How well do first-principles methods describe brucite-type Mn(OH)2?

Curie-Weiss temperature. In the lab it is -28 K (trigonal). Calculations give -16 K with r2SCAN+U+rVV10.

Highest zone-center phonon (calculated without LO-TO splitting). In the lab it is 3625 cm⁻¹ (powder, 295 K, infrared absorption). Calculations give 3759 cm⁻¹ with r2SCAN+U+rVV10.

Formation energy. In the lab it is -695.4 kJ/mol, or -1.441 eV/atom (formation enthalpy, 298 K, precipitate). Calculations give -1.388 eV/atom with r2SCAN, -1.466 eV/atom with r2SCAN+U+rVV10, -1.417 eV/atom with r2SCAN+rVV10 and -1.471 eV/atom with r2SCAN+U.